Simulation summary

In experiments on Cu3Mo2O9 (Pna21), the volume is 13.74 Å³/atom (diffraction). r2SCAN+U gives triclinic Cu₃Mo₂O₉ in P1̄ an average volume per atom of 13.4 Å³/atom. r2SCAN+rVV10 gives orthorhombic mercury(II) bromide iodide (HgIBr) in Cmc2₁ an average volume per atom of 35.5 Å³/atom. DFT (PBEsol) predicts that monoclinic Au₃MoTe₃ in Pm has an average volume per atom of 22.3 Å³/atom. hybrid DFT (HSE06) gives hexagonal SiAs₂O₇ in P6₃/m an average volume per atom of 12.9 Å³/atom. DFT (r2SCAN) predicts that monoclinic TlSbO₂ in C2/c has an average volume per atom of 21.3 Å³/atom. As measured, Na3N (Pm-3m) has a volume of 26.37 Å³/atom (293 K, diffraction). DFT (r2SCAN) gives Na3N in Pnma an average volume per atom of 17.8 Å³/atom. DFT (r2SCAN) predicts that hexagonal titanium monoantimonide (TiSb) in P6₃/mmc has an average volume per atom of 21.8 Å³/atom. DFT (r2SCAN) predicts that orthorhombic LiYAlB₆ in Pmma has an average volume per atom of 9.7 Å³/atom.